DFT results

- Eu1 I1 O4 P2 (space group P4/mmm): GGA-PBEsol volume 14.7 Å³ per atom
- Hf2SiO (space group P63/mmc), +1% biaxial strain in the (0001) plane: HSE volume 14.7 Å³ per atom
- Al3 In3 N1 P5 (space group P3m1): LDA volume 20.7 Å³ per atom
- C3 Si2 W1 (space group Imm2): vdW-DF2 volume 12.1 Å³ per atom
- BeO (space group P42/mnm), at 5 GPa: WC volume 7.1 Å³ per atom [experiment: BeO (P42/mnm) at ambient pressure: volume = 6.97 Å³/atom (diffraction)]
- O7 Sb2 Zn2 (space group C2/m): SevenNet-0 (machine-learned potential) volume 15.1 Å³ per atom
- Hg5 S1 Se1 Te3 (space group R3m), uniaxial [0001] strain of +1%: LDA volume 31.0 Å³ per atom
- SnSi2Ge3 (space group Cm), +2% biaxial strain in the (001) plane: r²SCAN volume 24.2 Å³ per atom
- Ir1 Si1 Y2 (space group Amm2): vdW-DF3-opt2 volume 21.5 Å³ per atom
- ordered Sn$_{0.5}$Si$_{0.125}$Ge$_{0.375}$ (space group R3m): GGA-PBEsol volume 28.2 Å³ per atom
- CoNiHg2 (space group P4/mmm): LDA (remark: not the ground state; doubtful: it relaxed to a cell whose proportions differ from the given one's by over 8%) volume 14.4 Å³ per atom
- Al6 Mo1 Ti4 W1 (space group C2/m): HSE volume 15.5 Å³ per atom
- zinc-blende BP (space group F-43m): GFN1-xTB (tight binding) volume 12.0 Å³ per atom [experiment: volume = 11.77 Å³/atom (diffraction)]
- InGaSSe (space group P3m1): rVV10 volume 26.3 Å³ per atom
- Al3 Ni1 Ta2 (space group P6$_{3}$/mmc), at p = 20 GPa: r2SCAN+rVV10 volume 13.2 Å³ per atom
- Al3 B1 N2 P2 (space group P$\bar{4}$m2): r²SCAN volume 12.8 Å³ per atom
- tetradymite-type Bi$_{2}$Te$_{2}$Se (space group R$\bar{3}$m): r2SCAN+D3(BJ)-ATM volume 33.2 Å³ per atom
- Cl1 F2 Rb1 (space group R$\bar{3}$m): r²SCAN volume 25.9 Å³ per atom
- La1 O3 Sb1 (space group R3m): GGA-PBEsol volume 20.5 Å³ per atom
- Ba1 La3 Pd1 (space group Pm$\bar{3}$m): GGA-PBEsol volume 39.0 Å³ per atom
- Ba1 S3 Sn2 (space group I4/mmm): PET-OMAD-S (machine-learned potential) volume 26.8 Å³ per atom [experiment: Ba1 S3 Sn2 (P21/m): volume = 26.70 Å³/atom (diffraction)]
- F6 Fe1 In1 Pb1 (space group P3m1): GGA-PBEsol volume 14.8 Å³ per atom
- Ba2 Ni1 Si3 (space group Pmm2): r²SCAN volume 24.6 Å³ per atom
- Ge1 Ir1 La1 N1 (space group P4/nmm): r²SCAN volume 17.5 Å³ per atom
- Fr2 I6 K1 La1 (space group Fm$\bar{3}$m): HSE volume 55.6 Å³ per atom
- Hg1 Mg2 S4 Zn1 (space group P3m1), at p = 2 GPa: LDA volume 21.4 Å³ per atom
- Be2 P4 Si1 Sn1 (space group I$\bar{4}$), under biaxial strain of +1% in the (001) plane: r²SCAN volume 18.5 Å³ per atom
- HfO2 (space group P42/nmc), -2.4% biaxial strain in the (100) plane: SCAN+rVV10 volume 10.5 Å³ per atom [experiment: unstrained HfO2 (P21/c): volume = 11.53 Å³/atom (diffraction)]
- Au1 Pd3 W2 (space group Pmm2), uniaxial [001] strain of +2.4%: r2SCAN+D3(BJ)+SOC volume 15.1 Å³ per atom
- Br1 Na2 O6 Sc1 (space group R$\bar{3}$): rVV10 volume 11.4 Å³ per atom
- Au2 Hg1 Se4 Si1 (space group I$\bar{4}$2m): GGA-PBEsol volume 24.9 Å³ per atom
- stannite Cu$_{2}$CdSnS$_{4}$ (space group I$\bar{4}$2m): HSE volume 21.6 Å³ per atom